Computed values

compound & symmetry & system & theory & calculated band gap [eV] & lab value \\
\hline
zinc-blende CdSe & F-43m & - & revM06 & 2.8 & band gap = 1.7 eV (sphalerite, 300 K, direct) \\
CuLaOSe & P4/nmm & - & WC & 1.4 & band gap = 2.82 eV \\
CaCsRbH4 & I4mm & - & PBEsol & 2.9 & - \\
Bi2GaBaLi & I-4m2 & fixed LiBaAlBi2 cell & PBEsol & 0.0 & - \\
Ga3V & I4/mmm & - & LDA & 0.0 & - \\
InY3N & Pm-3m & (001) biaxial strain, ε = +0.75% & HSE06 & 0.0 & - \\
Cu2NiSi & I-4m2 & - & HSE06 & 0.0 & - \\
SnAu5 & R32 & at 10 GPa & HSE06 & 0.0 & SnAu5 (R32) at ambient pressure: band gap = 0 eV (a metal, no gap) \\
GaNiPt & P63/mmc & - & WC & 0.0 & - \\
CaTe & P63/mmc & uniaxial strain ε = +1% along [1-100] & TASK & 2.9 & unstrained CaTe (Fm-3m): optical gap = 4.1 eV \\
Nb3MoS8 & R3m & +3% biaxial strain in the (0001) plane & HSE06+D3(BJ) & 0.0 & - \\
SnMgCs2Te4 & I-42m & - & DD-r²SCANH & 2.4 & - \\